DFT results

[r2SCAN] RhSn [P-62m], (20-21) surface plane: work function = 4.59 eV
[Boltzmann equation in r²SCAN] CsGaGe28P4 [F-43m], temperature: 300: r2SCAN BTE lattice thermal conductivity at 300 K, averaged over x, y and z = 6.11 W m-1 K-1, worst-direction phonon thermal conductivity kph at 300 K (Boltzmann transport, r2SCAN) = 6.11 W m-1 K-1, lattice thermal conductivity anisotropy ratio κ_max/κ_min at 300 K (BTE, r2SCAN) = 1.00, average relative linewidth ⟨Γ/ω⟩ at 300 K from the r2SCAN phonon Boltzmann equation = 0.66 %, relative coherence contribution to the lattice thermal conductivity at 300 K (BTE, r2SCAN) = 2.53 %
[r2SCAN] Zn5Ga20O2N22 [Imm2]: theoretical E_gap = 1.27 eV
[r2SCAN] LiCa2Ge6 [Amm2]: ρ_calc = 4.68 g cm⁻³, signed distance to the hull of all other phases (positive above) = 161 meV atom⁻¹, cohesion energy = 3.51 eV per atom, DOS at EF = 0.35 per eV per atom
[HSE06] MgSnN2 [P-4m2]: theoretical E_gap = 2.02 eV [experimental value: MgSnN2 (alloy, Fm-3m): band gap 2.3 eV]
[r2SCAN] Fe7Te6 [Cmm2] (remark: the magnetic order is undecided): net magnetization = 0.00 μB per atom
[r2SCAN] CaPt2Be2 [I4/mmm], (001) surface plane: work function = 2.59 eV
[r²SCAN+U] CuFeO(PO4) [Pnma]: V/N = 10.9 Å³ per atom [experimental value: volume 10.77 Å³/atom (diffraction)]
[r²SCAN+rVV10] Mn3VS4 [Pm-3m]: largest local moment = 4.25 Bohr magnetons, volume magnetization μ0M = 0.00 T, E(lowest non-FM order) − E(FM) = -144 meV per magnetic atom
[r2SCAN] Ga3GeCN3 [Pmn21]: V/N = 11.5 Å³ per atom
[r2SCAN] Ba9Sn5Br16 [Pmn21]: ρ_calc = 5.05 g cm⁻³, signed distance to the hull of all other phases (positive above) = 30 meV atom⁻¹, cohesion energy = 3.94 eV per atom, DOS at EF = 0.11 per eV per atom
[DD-RSH-CAM with spin-orbit coupling] LiAgCl2 [R-3m]: theoretical E_gap = 5.78 eV
[r²SCAN+rVV10] Na2Sn2S3 [I213], (111) surface (remark: may be polar): E_surf = 0.51 J/m²
[r²SCAN+rVV10] ZnIn2GeN4 [I-4], (102) surface plane: E_surf = 1.90 J/m²
[LDA] LuPtSn [F-43m]: shear elastic modulus = 41 GPa, modulus of elasticity = 110 GPa
[r2SCAN] Dy6WO12 [R-3]: V/N = 13.4 Å³ per atom
[r²SCAN+rVV10] rhombohedral AgBiSe2 [R-3m]: shear elastic modulus = 22 GPa, modulus of elasticity = 60 GPa
[r2SCAN] SrErS2 [R-3m] (remark: 4f moments left out): net magnetization = 0.00 μB per atom
[r2SCAN] Zr2CH2 [P-3m1], spin-orbit: if heavy: phonon-limited resistivity at 300 K along the most conductive direction (r2SCAN, with any spin-orbit correction) = 7.92 micro-ohm cm, ρ_max/ρ_min over directions (r2SCAN, SOC-corrected where applicable) = 1.04, phonon-limited resistivity at 77 K from the Ziman formula (r2SCAN, including any spin-orbit correction) = 0.60 micro-ohm cm, phonon-limited temperature coefficient of resistivity α (300 K) = 0.478 % per K, electron transport relaxation time τtr at 300 K (Drude model, r2SCAN, incl. any SOC correction) = 32.4 fs, plasma frequency (r2SCAN, with any SOC correction) = 4.34 eV
[HSE06] Cs2Hf3O6(O2) [C2/m]: net magnetization = 0.00 μB per atom
[phonons at Γ and the response to a field (r²SCAN+rVV10)] KTlBi2Te4 [R-3m], temperature: 600, bands: hse06, carriers: holes, doping: 19: static dielectric constant εs (AMSET input) = 50.1, effective polar phonon frequency in energy units = 16 meV
[HSE06] ZnGaGeN3 [P21]: net magnetization = 0.00 μB per atom
[r2SCAN] orthorhombic FeB4 (remark: the magnetic order is undecided): largest local moment = 0.14 Bohr magnetons, volume magnetization μ0M = 0.06 T, spin polarization ratio at the Fermi energy (absolute value) = 58 %, E(lowest non-FM order) − E(FM) = 2 meV per magnetic atom
[HSE06] RaIn4Se7 [C2/c]: theoretical E_gap = 1.51 eV